Computed values

HSE run on orthorhombic CsHoZnTe₃ (Cmcm, no. 63) finished: mean atomic volume = 37 Å3/atom [measured: volume 35.31 Å³/atom (153 K, diffraction)]
revPBE run on tetragonal tin(IV) fluoride (SnF₄) (I4/mmm, no. 139) (remark: it relaxed far from the starting structure) finished: a-axis length = 4.200 Å, unit cell dimension c = 11.905 Å [measured: a = 4.048, c = 7.93 Å (SnF4 type)]
SCAN run on orpiment (As2S3) (P21/c) finished: a-axis length = 4.396 Å, lattice parameter b = 9.934 Å, unit cell dimension c = 12.189 Å, crystallographic angle β = 110.67 degrees [measured: a = 4.22, b = 9.57, c = 11.46 Å (monoclinic layered orpiment, powder XRD, on the paper's own axes)]
B3LYP run on omega-tungsten diboride finished: a-axis length = 3.027 Å, unit cell dimension c = 14.040 Å [measured: a = 2.986, c = 13.887 Å (polycrystal, Guinier X-ray powder diffraction)]
PBE0 run on wurtzite CdS (P63mc) finished: a-axis length = 4.167 Å, unit cell dimension c = 6.768 Å [measured: a = 4.135 Å (300 K)]
optB86b-vdW run on lanthanum orthoferrite (LaFeO₃) finished: magnetic moment = 0.6 μB/atom [measured: saturation moment per atom 0.0088 μB (orthorhombic perovskite, single crystal, in a saturating field, weak ferromagnetic moment of canted antiferromagnet)]
vdW-DF-cx run on rock-salt rubidium fluoride (Fm3̄m, no. 225) finished: zone-center transverse-optic mode frequency ωTO = 150 cm^-1 [measured: zone-centre TO phonon 156 cm⁻¹ (infrared reflectivity oscillator fit)]
HSEsol run on Rh2TiSn (I4/mmm) finished: a-axis length = 4.071 Å, unit cell dimension c = 7.224 Å
GGA-PBEsol run on cubic barium zirconate (remark: the highest polar mode's) finished: zone-center transverse-optic mode frequency ωTO = 502 cm^-1
vdW-DF3-opt2 run on rhombohedral S (R-3) finished: longitudinal wave velocity vl = 3.53 km/s, transverse sound velocity = 2.13 km/s, TD = 241 K [measured: S (α, Fddd): Debye temperature 250 K]
PBEsol, at 300 K with vibrations, on the crystal relaxed again in that run on infinite-layer LaNiO₂ finished: mean atomic volume = 13 Å3/atom
DD-r2SCANH run on antifluorite magnesium plumbide, r2SCAN-optimized structure finished: calculated smallest direct gap = 0.83 eV